Calculated properties

- Hf2V2CN2 (Imm2): PET-OMat-S (machine-learned potential) bulk elastic modulus 215 GPa
- Sc4PSe3 (No. 221), (111) in-plane biaxial strain of +2%: TM calculated band gap Eg 0.00 eV
- Ru2WNbTa2 (No. 65): PBEsol cell volume per atom 15.8 Å3/atom
- W5AlTa4 (No. 123): EAM (force field) lowest zone-centre optic mode frequency (negative when imaginary) 47.84 cm^-1
- RuSbAs (No. 31): r²SCAN (remark: doubtful) hole effective mass (harmonic mean over directions) 0.533 m_0
- Au3Sc4 (No. 166): PBEsol heat of formation -0.65 eV per atom
- InCuSiO4 (No. 74): mBEEF cell volume per atom 11.2 Å3/atom
- ZnCdMgSe3 (No. 44): HSE06 calculated smallest direct gap 2.328 eV
- HgBe3Te4 (No. 215), (110) in-plane biaxial strain of -3%: PBEsol cell volume per atom 24.1 Å3/atom
- ordered Cd0.25Mg0.75Te (No. 25): LDA (remark: doubtful: it includes the strain energy of another functional's geometry) heat of formation -0.70 eV per atom
- AgSrO2 (No. 12): r2SCAN+D3(BJ) (remark: without LO-TO splitting) ω_max(Γ) 521 cm^-1
- AlLaF6 (No. 225): BLYP cell volume per atom 18.6 Å3/atom
- Ga2Zn2Pt2Al (No. 166): PBEsol DOS near EF (about ±0.2 eV) 0.298 states/eV per atom
- CuPdCa2N2 (No. 47): r²SCAN heat of formation -0.64 eV per atom
- Zr2Ti (No. 191): r2SCAN+SOC DOS near EF (about ±0.2 eV) 1.012 states/eV per atom
- SnNi3 (No. 194): PBEsol DOS near EF (about ±0.2 eV) 0.599 states/eV per atom, energy difference ΔE with respect to the Pm-3m phase 0.61 meV per atom
- ZnSc2SnN4 (I-4), on the lattice of ZnAl2SnN4: r2SCAN+D3(BJ) (remark: without LO-TO splitting) ω_max(Γ) 774 cm^-1
- ordered Ge0.3Si0.7 (No. 160), (0001) in-plane biaxial strain of -0.75%: LDA E(ε) − E(0) 1.502 meV per atom, ⟨σ∥⟩ (tension positive) -1.579 GPa
- CuMgTe2 (No. 38): PET-MAD-S 1.6 (machine-learned potential) lowest zone-centre optic mode frequency (negative when imaginary) 52.48 cm^-1
- In2Au3Ni (No. 164): HSE06 bulk elastic modulus 122 GPa
- Zn2Pt3Ta (No. 123): PBEsol cell volume per atom 14.6 Å3/atom
- Mg4Rb2KCsP4 (No. 107): r²SCAN lowest zone-centre optic mode frequency (negative when imaginary) 64.29 cm^-1, mean electronic dielectric constant ε∞ 5.529, n_avg (long-wavelength limit, mean over directions) 2.351, birefringence n∥ − n⊥ relative to the optic axis -0.196
- Y2CuAgSn (Pm): SevenNet-0 (machine-learned potential) cell volume per atom 22.7 Å3/atom
- AuFeF6 (No. 148): r²SCAN (remark: doubtful) hole effective mass (harmonic mean over directions) 1.354 m_0
- PtGdCdGe2 (No. 119): r²SCAN cell volume per atom 19.6 Å3/atom
- Nb2VAu9 (P-3m1): PBEsol (remark: doubtful: two programs disagree under PBEsol) DOS near EF (about ±0.4 eV) 1.193 states/eV per atom
- WC-type NbN (P-6m2): rMS-RPBEl cell volume per atom 10.9 Å3/atom [measured: volume 10.44 Å³/atom (diffraction)]
- Y3LuO6 (P3m1): PBEsol lowest zone-centre optic mode frequency (negative when imaginary) 73.41 cm^-1, mean electronic dielectric constant ε∞ 4.532, average lattice thermal conductivity at 300 K 3.486 W/(m K), phonon thermal conductivity perpendicular to the c-axis at 300 K 3.842 W/(m K), lattice thermal conductivity parallel to c (300 K) 2.775 W/(m K), orientation-averaged phonon thermal conductivity at 300 K for isotopically pure material 3.488 W/(m K)
- Ti2GeAsTe2 (No. 115): HSE06+D3(BJ) cell volume per atom 19.3 Å3/atom
- In2PdLi (No. 225): PBEsol bulk elastic modulus 83 GPa
- Ta2CTe2 (R-3m): HSE06+D3(BJ) heat of formation -0.61 eV per atom
- VAg2KO4 (No. 121), at 2.5 GPa: r²SCAN lowest zone-centre optic mode frequency (negative when imaginary) 19.74 cm^-1, mean electronic dielectric constant ε∞ 4.686, n_avg (long-wavelength limit, mean over directions) 2.165